Calculations on CoGaB2O6 (space group R-3) (spins ferromagnetic) with CAM-B3LYP yield a magnetic moment of 0.40 μ_B/atom.

With DFT-r2SCAN, we obtain for ScFeO3 (space group R-3c, No. 167) a magnetic moment of 1.00 μ_B/atom.

Calculations on Nb3VS8 (space group P-6m2) with SCAN+rVV10 (remark: doubtful: a missing or small moment may come from starting with too little spin, or none) yield a magnetic moment of 0.08 μ_B/atom.

Calculations on PrCoSi (space group P4/nmm, No. 129) with DFT-PBEsol yield a magnetic moment of 0.62 μ_B/atom.

With rev-vdW-DF2, we obtain for NbVI6 (space group P-31m) (+1.5% uniaxial strain along [11-20]) a magnetic moment of 0.28 μ_B/atom.

Calculations on V4O5 (space group I4/m) (on the lattice of Ti4O5) with DFT-r2SCAN yield a magnetic moment of 1.09 μ_B/atom.

With DFT-PBEsol, we obtain for Ta3MnIr4 (space group Cmmm, No. 65) a magnetic moment of 0.13 μ_B/atom.

Calculations on Co3Ni (space group Pmmn, No. 59) with DFT-r2SCAN yield a magnetic moment of 1.49 μ_B/atom.

With DFT-HSE06, we obtain for HoIn2O4Cl (space group P4/mmm) (on the lattice of HoBi2O4Cl) a magnetic moment of 0.50 μ_B/atom.

With DFT-PBEsol, we obtain for U2Co3Si (space group P63/mmc, No. 194) (+2.4% (0001) biaxial strain) a magnetic moment of 0.14 μ_B/atom.

With DFT-r2SCAN, we obtain for VPd6Au2 (space group C2/m, No. 12) (sheared by +1.5% between the [001] and [010] axes) a magnetic moment of 0.21 μ_B/atom.

Calculations on Cu2GaMnSe4 (space group I-42m, No. 121) with DFT-HSE06 yield a magnetic moment of 0.50 μ_B/atom.

Calculations on Ag2Sb2MnSe6 (space group C2, No. 5) (C2-ordered, unlike-pair fraction 44%) with vdW-DF2 yield a magnetic moment of 0.32 μ_B/atom.

Calculations on InSnCrCl6 (space group P3, No. 143) (sheared by +4.5% between the [1-100] and [11-20] axes) with vdW-DF-cx yield a magnetic moment of 0.33 μ_B/atom.

With rev-vdW-DF2, we obtain for VPtS3Se (space group P3m1, No. 156) (FM) a magnetic moment of 0.17 μ_B/atom.

With HLE16, we obtain for CuS2C2O6F6 (space group P-1, No. 2) (ε = -1.5% along [010], all other strain components zero) a magnetic moment of 0.06 μ_B/atom.

Calculations on MnBi2Ta2O9 (space group Cmc21, No. 36) with DFT-r2SCAN yield a magnetic moment of 0.00 μ_B/atom.

Calculations on RuNi6Cu5 (space group Immm, No. 71) with TM yield a magnetic moment of 0.25 μ_B/atom.

With AK13, we obtain for C12H10CuN12 (space group P-1, No. 2) a magnetic moment of 0.03 μ_B/atom.

With DFT-HSE06, we obtain for La2CoO4 (space group Cmce, No. 64) (FM) a magnetic moment of 0.14 μ_B/atom.

Calculations on B20 MnGe (ε_[001] = +3%, uniaxial) with DFT-HSE06 yield a magnetic moment of 1.42 μ_B/atom. In the lab, unstrained MnGe (cubic B20 (FeSi type), P213) shows a saturation moment per atom of 1 μB (ceramic, high-field magnetisation).

With DFT-HSE06, we obtain for PtNi7 (space group P-6m2, No. 187) (+2.4% (0001) biaxial strain) (remark: doubtful: the cells may be in different spin or electronic states, so their differences needn't come from the stated change) a magnetic moment of 0.79 μ_B/atom.

Calculations on ReFe2Si (space group Fm-3m, No. 225) with PBEsol+SOC yield a magnetic moment of 0.64 μ_B/atom.

Calculations on Sr3MgFe2O9 (space group P3m1, No. 156) with TASK yield a magnetic moment of 0.00 μ_B/atom.

Calculations on MnFe3PtNi (space group Pmm2) with SOGGA (remark: doubtful) yield a magnetic moment of 0.95 μ_B/atom.

With MS1, we obtain for Zr2Co3NiSi4 (space group C222, No. 21) a magnetic moment of 0.11 μ_B/atom.

With vdW-DF, we obtain for LaMn2 (space group Fd-3m, No. 227) (remark: not the ground state) a magnetic moment of 1.94 μ_B/atom.

Calculations on UHg2 (space group P6/mmm, No. 191) with BEEF-vdW yield a magnetic moment of 1.18 μ_B/atom.

With rev-vdW-DF2, we obtain for 1T-MnTe2 (space group P-3m1, No. 164) a magnetic moment of 0.94 μ_B/atom.

Calculations on Mn4Fe5Si3 (space group Imm2, No. 44) with HISS yield a magnetic moment of 2.50 μ_B/atom.

Calculations on LaCoPtSi2 (space group P4/nmm) (on the lattice of LaIrPtSi2) with DFT-PBEsol yield a magnetic moment of 0.08 μ_B/atom.

Calculations on RuCo3Ag (space group R3m) (at 2 GPa) with DFT-r2SCAN yield a magnetic moment of 1.34 μ_B/atom.